r2SCAN+U gives tetragonal F5 K2 Na1 O1 V1 (space group I4mm, tetragonal) (remark: the magnetic order is undecided) a largest atomic moment of 0.74 μB, a magnetisation of 0.08 T and a lead of parallel spins over the best other order of 0.0 meV per magnetic atom.
the RPA on formation and cohesion (on r2SCAN's orbitals) predicts that 3R-CuAlO2 has a cohesive energy by the RPA of 5.22 eV per atom and a formation energy by the RPA of -2.37 eV per atom.
r2SCAN gives Mg6Fe23 (space group Fm-3m) a bulk modulus of 118 GPa.
r2SCAN gives tetragonal La1 Pt2 Si2 (space group I4/mmm, tetragonal) a bulk modulus of 137 GPa.
the RPA on formation and cohesion (on r2SCAN's orbitals) predicts that orthorhombic Br3 F3 N3 P3 (space group Cmc21, orthorhombic) has a cohesive energy by the RPA of 3.52 eV per atom and a formation energy by the RPA of -1.02 eV per atom.
r2SCAN predicts that cubic SrTiO3 (space group Pm-3m) has a volume of 12 Å³ per atom. Experimentally, it has a volume of 11.85 Å³/atom (diffraction).
r2SCAN gives tetragonal Ba3 Cr1 O5 (space group I4/mcm, tetragonal) a density of 5.81 g/cm³, an energy above competing phases of -9 meV/atom and a cohesive energy of 5.43 eV/atom.
r2SCAN predicts that Y3IrGe3 (space group C2/m) has a density of 7.56 g/cm³, an energy above competing phases of 12 meV/atom, a cohesive energy of 5.44 eV/atom and a states at Fermi level of 0.52 per eV per atom.
HSE06 predicts that monoclinic Li2ZrO3 has a formation energy of -2.8 eV per atom. As measured, it has a formation enthalpy of -1777 kJ/mol (298.15 K, isoperibol solution calorimetry).
HSE06 predicts that monoclinic Al1 Rb6 Sb3 (space group P21/m, monoclinic) has a calculated band gap of 0.9 eV.
r2SCAN predicts that tetragonal Fe7 Ni5 (space group P4/mmm, tetragonal) has a density of 8.38 g/cm³, an energy above competing phases of 15 meV/atom, a cohesive energy of 4.74 eV/atom and a states at Fermi level of 0.64 per eV per atom.
r2SCAN gives the orthorhombic Sn1 Ti4(103) surface (space group Imma, orthorhombic) a work function of 4.2 eV.
r2SCAN gives orthorhombic N4 Ni7 Sr3 (space group Immm, orthorhombic) a shear modulus of 42 GPa and a Young's modulus of 111 GPa.
derived from diffusion Monte Carlo on cohesion (with LDA's fixed nodes) and from the RPA on formation and cohesion (on r2SCAN's orbitals) predicts that tetragonal As2 Ba2 Ca2 O1 (space group I4/mmm, tetragonal) has a shortfall of the RPA's cohesive energy of 0.05 eV per atom.
AFQMC on the volume (with the RPA's size correction) predicts that tetragonal As1 Cu1 Ga2 S2 (space group I-4m2, tetragonal) has a bulk modulus by AFQMC of 86.4 GPa, a volume by AFQMC of 19.92 Å³ per atom and a correction by AFQMC to the volume of -0.3 %.
HSE06 gives CdZnMnTe3 (space group Imm2) a calculated band gap of 2.2 eV.
r2SCAN gives the (110) surface of PbUO2(SeO3)2 (space group Pmc21) a surface energy of 0.2 J/m².
r2SCAN+rVV10 gives orthorhombic Al5 B1 O9 (space group Cmc21, orthorhombic) a shear modulus of 84 GPa and a Young's modulus of 218 GPa. Measurements on Al5 B1 O9 (Cmc21) find a shear modulus of 85 GPa (ceramic, 99% dense) and a Young's modulus of 214 GPa (ceramic, 99% dense).
r2SCAN+rVV10 gives ZrSn2Se4 (space group Pbam) a formation energy of -0.9 eV per atom.
r2SCAN+U gives monoclinic Ca1 O8 V3 (space group C2/m, monoclinic) a calculated least direct gap of 1.10 eV.
an optimally tuned hybrid (PBE-based, with a spin-orbit correction) predicts that B6As (space group R-3m) has a calculated excess of the least direct gap over the band gap, by the optimally tuned hybrid of 0.12 eV.
r2SCAN gives rhombohedral Co4 Ge1 Mn3 (space group R-3m, rhombohedral) a largest atomic moment of 3.12 μB, a magnetisation of 1.65 T, a size of the spin polarisation at Fermi level of 96 % and a lead of parallel spins over the best other order of 13 meV per magnetic atom.
PBEsol+DMFT at 600 K with a fixed double counting, paramagnetic predicts that orthorhombic Si1 W2 (space group Fddd, orthorhombic) has a paramagnet's gap by DMFT of 0.0 eV, a mass enhancement by DMFT of 1.09, an electronic heat capacity coefficient γ by DMFT, per formula unit of 3.3 mJ/(mol K²), an instantaneous local moment by DMFT of 1.723 μB and a lasting local moment by DMFT of 0.10 μB.
r2SCAN gives the C36 NbZn2(11-20) surface a surface energy of 2.1 J/m².
r2SCAN+U predicts that monoclinic Ca2 O8 V3 (space group C2/m, monoclinic) (remark: the magnetic order is undecided) has a magnetic moment of 0.2 μB per atom.
r2SCAN+rVV10 predicts that the (310) surface of Cd5TeS4 (space group I-4) has a surface energy of 0.7 J/m².
r2SCAN gives tetragonal Al1 W1 (space group P4/nmm, tetragonal) a density of 11.41 g/cm³, an energy above competing phases of 27 meV/atom, a cohesive energy of 5.90 eV/atom and a states at Fermi level of 0.40 per eV per atom.
r2SCAN gives Cs2LiSbCl6 (space group Fm-3m) a shear modulus of 12 GPa and a Young's modulus of 31 GPa.
r2SCAN predicts that tetragonal In1 Ti2 V1 (space group P4/mmm, tetragonal) has a largest atomic moment of 1.53 μB, a magnetisation of 0.00 T, a size of the spin polarisation at Fermi level of 0.00 % and a lead of parallel spins over the best other order of -21 meV per magnetic atom.
HSE06 predicts that Li3FeIn2O6 (space group Fddd) has a formation energy of -1.8 eV per atom.
GW (G₀W₀@r2SCAN) gives thortveitite-type In2Ge2O7 a calculated band gap of 4.5 eV. In the lab, it shows a band gap of 4.43 eV.
G0W0 with the Wannier-Mott model (from r2SCAN) predicts that Ba2SrThTe7 (space group Imm2) has an energy of the lowest direct exciton by G0W0 and the Bethe-Salpeter equation of 1.05 eV.